Q: What does PBEsol give for FeCo2NiB4 (Pm) (+1% uniaxial strain along [010])?
A: The volume is 7.6 Å³ per atom.

Task: estimate the LDA result for RuGe (Pm-3m) (on the lattice of RuSi).
Answer: longitudinal speed of sound in a polycrystal 6.764 km/s, transverse speed of sound in a polycrystal 3.297 km/s and elastic Debye temperature 479.6 K

In the lab, Pt3Fe (Pm-3m) shows a volume of 14.42 Å³/atom (diffraction).
Task: estimate the PBEsol result for L12 Pt3Fe.
Answer: volume 14.3 Å³ per atom

Task: estimate the HSE06@PBE result for BC2N (Pmm2) (-0.75% biaxial strain in the (100) plane).
Answer: theoretical smallest direct gap 3.139 eV

Task: estimate the MACE-MPA-0 (machine-learned potential) result for Co2Cu2InGa (P-6m2).
Answer: formation energy 0.09 eV per atom

Experimentally, unstrained MoS2 (2H, P63/mmc) has a hole mass of 0.8 m_e (in the basal plane, 20 K, ARPES).
Q: What does PBE give for 3R-MoS2 (R3m) (-0.5% biaxial strain in the (0001) plane)?
A: The hole mass (harmonic mean over directions) is 0.707 m_e.

Task: estimate the PET-OMAD-S (machine-learned potential) result for HfSi2N4 (Cc) (-1.2% uniaxial strain along [100]).
Answer: energy relative to the unstrained cell 1.295 meV/atom and uniaxial stress, positive in tension -3.192 GPa

Q: What does rVV10 give for titanium(III) oxychloride (Pmmn) (+3% biaxial strain in the (001) plane)?
A: The density of states within about 0.2 eV of the Fermi level is 0.620 states/eV per atom and the mean in-plane stress, positive in tension is 5.061 GPa.

Task: estimate the PBEsol result for HfRhGe (P-62m) (-1% biaxial strain in the (0001) plane) (remark: doubtful).
Answer: energy relative to the unstrained cell 2.066 meV/atom

Q: What does LDA give for Zn2GaAl3O8 (Cm) (-4.5% biaxial strain in the (010) plane)?
A: The energy relative to the unstrained cell is 37.55 meV/atom and the mean in-plane stress, positive in tension is -12.99 GPa.

Task: estimate the PET-OMat-S (machine-learned potential) result for Pb6S3Se2Te (P2/m) (-1% uniaxial strain along [100]).
Answer: energy relative to the unstrained cell 0.400 meV/atom and uniaxial stress, positive in tension -0.431 GPa

Experiment gives unstrained Cu6SnMoS8 (hemusite) a density of 4.47 g/cm³.
Task: estimate the PBEsol result for Cu6SnMoS8 (Pm) (+0.5% biaxial strain in the (001) plane).
Answer: lattice constant a 6.210 Å, lattice constant b 7.491 Å, lattice constant c 6.350 Å, density 4.792 g/cm³, mean distance to the nearest neighbour 2.269 Å and shortest distance from Sn to its first shell of neighbours 2.425 Å